{"formula": "MnFe3Co", "sg": "I4mm, tetragonal", "xc": "r2SCAN", "remark": "doubtful: the run may have ended in a false, metastable or unconverged electronic or spin state", "formation energy [eV/atom]": 0.02}
{"formula": "Zr3AlSe", "sg": "Cmcm, orthorhombic", "xc": "PBEsol", "formation energy [eV/atom]": -0.70}
{"formula": "W2Ni6SiGe3", "sg": "I4mm, tetragonal", "xc": "MACE-MPA-0 (machine-learned potential)", "formation energy [eV/atom]": -0.09}
{"formula": "Ti3TaSe8", "sg": "P-3m1, trigonal", "xc": "MS-B86bl", "remark": "doubtful: it includes the strain energy of another functional's geometry", "formation energy [eV/atom]": -1.00}
{"formula": "Sn3GeN2", "sg": "P63/mmc", "xc": "r2SCAN", "formation energy [eV/atom]": 0.49}
{"formula": "Au3AgIn3Sb2", "sg": "C2221, orthorhombic", "xc": "r2SCAN+SOC", "remark": "doubtful: it includes the strain energy of another functional's geometry", "formation energy [eV/atom]": -0.14}
{"formula": "Pd2AuIn", "sg": "P42/mmc, tetragonal", "xc": "PET-OMat-S (machine-learned potential)", "formation energy [eV/atom]": -0.38}
{"formula": "NbAg3", "sg": "Pm-3m, cubic", "xc": "r2SCAN", "formation energy [eV/atom]": 0.63}
{"formula": "strontium titanium oxide (SrTiO3)", "sg": "I4/m, tetragonal", "xc": "r2SCAN", "formation energy [eV/atom]": -3.32, "experiment": "SrTiO3 (Pm-3m): formation enthalpy = -1671 kJ/mol (298 K, Kubaschewski's thermochemical tables)"}
{"formula": "FeCo2Pt5", "sg": "Cmmm, orthorhombic", "xc": "BEEF-vdW", "remark": "doubtful: it includes the strain energy of another functional's geometry", "formation energy [eV/atom]": -0.08}
{"formula": "ordered SnSe0.75Te0.25", "case": "two-dimensional (2D) nanosheet", "xc": "HSE06", "remark": "doubtful: it includes the strain energy of another functional's geometry", "formation energy [eV/atom]": -0.31}
{"formula": "Al5InP2As4", "sg": "P3m1, trigonal", "xc": "PBEsol", "formation energy [eV/atom]": -0.41}